{"compound": "hemusite (Cu6SnMoS8)", "system": "strained +3.6% in shear between [110] and [001]", "method": "r²SCAN", "hole mass (harmonic mean over directions) [m_e]": 0.604, "energy relative to the unstrained cell [meV/atom]": 2.639, "shear stress [GPa]": 1.171}
{"compound": "LaSiO", "space_group": "R-3m", "method": "HSE", "energy of formation [eV/atom]": -2.20}
{"compound": "Cd2Pt6Si", "space_group": "C2/m", "method": "PET-OMat-S (machine-learned potential)", "lowest optical phonon at the zone centre (negative if imaginary) [cm⁻¹]": 48.33}
{"compound": "S (elemental sulfur)", "space_group": "P3_221", "method": "r²SCAN", "volume [Å³/atom]": 27.6, "expt.": "S (Fddd): volume = 26.15 Å³/atom (293 K, diffraction)"}
{"compound": "Pt2PdNi3", "space_group": "P3m1", "method": "SevenNet-l3i5 (machine-learned potential)", "lowest optical phonon at the zone centre (negative if imaginary) [cm⁻¹]": 13.32}
{"compound": "Y3Li4Ge4", "space_group": "Immm", "method": "GGA-PBEsol", "bulk modulus [GPa]": 66}
{"compound": "Pd2AgCu3", "space_group": "P4/mmm", "method": "r2SCAN+SOC", "density of states within about 0.4 eV of the Fermi level [states/eV per atom]": 0.290}
{"compound": "NbPd2", "space_group": "Immm", "system": "uniaxial strain ε = +2% along [100]", "method": "r²SCAN", "volume [Å³/atom]": 15.7}
{"compound": "MgPt4PdSb", "space_group": "P4/mmm", "system": "(001) biaxial strain, ε = -0.75%", "method": "HSEsol", "calculated band gap [eV]": 0.00}
{"compound": "SO2Cl2 (sulfuryl dichloride)", "space_group": "Fdd2", "system": "P = 2 GPa", "method": "rev-vdW-DF2", "remark": "doubtful: it relaxed to a cell whose proportions differ from the given one's by over 8%", "hole mass (harmonic mean over directions) [m_e]": 3.204}
{"compound": "Ti2Ni2Zn3", "space_group": "C2/m", "system": "using the Hf2Ni2Zn3 cell parameters", "method": "vdW-DF-cx", "density of states within about 0.2 eV of the Fermi level [states/eV per atom]": 0.711}
{"compound": "LiLa2FeO6", "space_group": "R-3", "system": "uniaxial strain ε = +1.5% along [0001]", "method": "HSE", "remark": "not the ground state; doubtful", "hole mass (harmonic mean over directions) [m_e]": 1.716}